PET-OMAD-S (machine-learned potential) run on PbZnS2 in R-3m, rhombohedral finished: enthalpy of formation = -0.52 eV atom⁻¹
r²SCAN run on GaSb in Pm-3m finished: enthalpy of formation = 0.27 eV atom⁻¹; vs measured: GaSb (F-43m): formation enthalpy -41.9 kJ/mol
r2SCAN+D3(BJ) run on LiMgCl2 in P4/mmm, at 10 GPa finished: density of states within about 0.2 eV of the Fermi energy = 0.423 states/eV per atom, mean carrier speed at the Fermi energy = 4.190 10⁵ m/s, elastic stiffness constant C11 = 159.5 GPa, elastic stiffness constant C12 = 52.91 GPa, elastic stiffness constant C13 = 9.01 GPa, elastic stiffness constant C33 = 141.6 GPa
GGA-PBEsol run on LaYO3 in P3m1 finished: enthalpy of formation = -3.56 eV atom⁻¹
MACE-MPA-0 (machine-learned potential) run on hafnium ditelluride in P-3m1, trigonal (remark: doubtful: it includes the strain energy of another functional's geometry) finished: enthalpy of formation = -0.83 eV atom⁻¹
PET-OMat-S (machine-learned potential) run on double perovskite Rb2AgSbCl6 finished: average volume per atom = 31.1 Å3/atom
GGA-PBEsol run on CdSnSe2 in P-4m2, tetragonal, on the lattice of CdZnSe2 finished: calculated bandgap = 0.00 eV
DFT-LDA run on CuIn4 in I4/mmm, tetragonal finished: density of states within about 0.2 eV of the Fermi energy = 0.447 states/eV per atom
GGA-PBE run on W2MoS6, freestanding sheet finished: ionisation energy = 5.81 eV
DFT-LDA run on hexagonal boron nitride finished: electron effective mass m* = 0.52 m₀
SevenNet-0 (machine-learned potential) run on SrCaZr2O6 in I-42m, tetragonal (remark: without LO-TO splitting) finished: top zone-centre optical mode = 782 cm⁻¹
RPBE run on WTiV2O8 in Pm, monoclinic (remark: doubtful: it includes the strain energy of another functional's geometry) finished: enthalpy of formation = -2.34 eV atom⁻¹
PET-MAD-S 1.6 (machine-learned potential) run on TaNbN2 in Imm2, orthorhombic finished: bulk modulus B = 293 GPa
DFT-LDA run on thallium bismuth selenide in R-3m, rhombohedral, on the lattice of TlBiS2 finished: lowest Γ-point phonon frequency excluding acoustic modes (imaginary reported as negative) = 66.66 cm⁻¹
HSE run on germanium selenide, freestanding sheet, +3% uniaxial strain along a shortest lattice vector, other dimensions held finished: CBM depth below vacuum = 3.39 eV
PBE+U run on CoSO4 in Cmcm, spins ferromagnetic finished: magnetization M = 0.50 μB/atom
CHGNet 0.3.0 (machine-learned potential) run on HfWO5 in I4mm, tetragonal finished: lowest Γ-point phonon frequency excluding acoustic modes (imaginary reported as negative) = -149.6 cm⁻¹
GGA-PBEsol run on C15 CaAl2 in Fd-3m, cubic finished: enthalpy of formation = -0.34 eV atom⁻¹; vs measured: formation enthalpy -0.346 eV/atom
LAK run on Ti5Te4 in I4/m (remark: doubtful: it includes the strain energy of another functional's geometry) finished: enthalpy of formation = -0.61 eV atom⁻¹
GGA-PBEsol run on LiMg2 in P6_3/mmc, hexagonal, +2% uniaxial strain along [0001] finished: average volume per atom = 21.7 Å3/atom
r²SCAN run on GaAlO3 in R3m, rhombohedral finished: enthalpy of formation = -2.09 eV atom⁻¹
SevenNet-l3i5+D3(BJ) (machine-learned potential) run on HgZnSSe in R3m, rhombohedral, at 4 GPa finished: lowest Γ-point phonon frequency excluding acoustic modes (imaginary reported as negative) = 23.39 cm⁻¹
vdW-DF run on PbGe2SnTe5 in P3m1, trigonal, at 0.5 GPa (remark: doubtful) finished: density of states within about 0.2 eV of the Fermi energy = 0.445 states/eV per atom
optB88-vdW run on SnSSe, sheet (remark: doubtful) finished: CBM depth below vacuum = 5.98 eV